formula  space group  case  theory  result  experimental value
MgCdZnTe3  #156  biaxial ε∥ = +1%, (0001) plane  HSE06@PBE  calculated Eg^dir 1.653 eV  -
Cd2Mg3S3Se2  R3m  -  MACE-MPA-0 (machine-learned potential)  arithmetic mean of the Voigt and Reuss shear moduli 16.14 GPa; VRH-averaged elastic modulus E 43.58 GPa; c11 72.61 GPa; c12 42.30 GPa; c13 31.57 GPa; c33 80.30 GPa  -
inverse trirutile Cr2WO6  P42/mnm  spins ferromagnetic  PBEsol  cell volume per atom 10.2 Å^3/atom  Cr2WO6 (P42/mnm): volume = 10.35 Å³/atom (diffraction)
HfCrN2  #187  -  PBE  electronic density of states near the Fermi level (within about 0.2 eV) 0.469 states/eV per atom; Fermi velocity averaged over the Fermi surface 3.015 10⁵ m/s; spin polarization near the Fermi level 33.85 %; maximum spin magnetic moment on a single atom 1.757 μB  -
Li2BiAsF12  #2  -0.5% [001] uniaxial strain  PBE  longest Li bond length in the first coordination shell 2.134 angstrom; mean strain normal to the load axis 0.044 %  -
simple cubic Si  -  10 GPa  PBE  cell volume per atom 14.9 Å^3/atom  Si (Fd-3m) at ambient pressure: volume = 20.02 Å³/atom (300 K, diffraction)
CdPbSSe  P3m1  -  PBEsol  cell volume per atom 31.3 Å^3/atom  -
orthorhombic LaCrO3  -  spins antiparallel between neighbouring (001) planes  PBEsol+U  maximum spin magnetic moment on a single atom 2.929 μB  LaCrO3 (Pnma): ordered moment = 2.49 μB (powder, for Cr, neutron diffraction)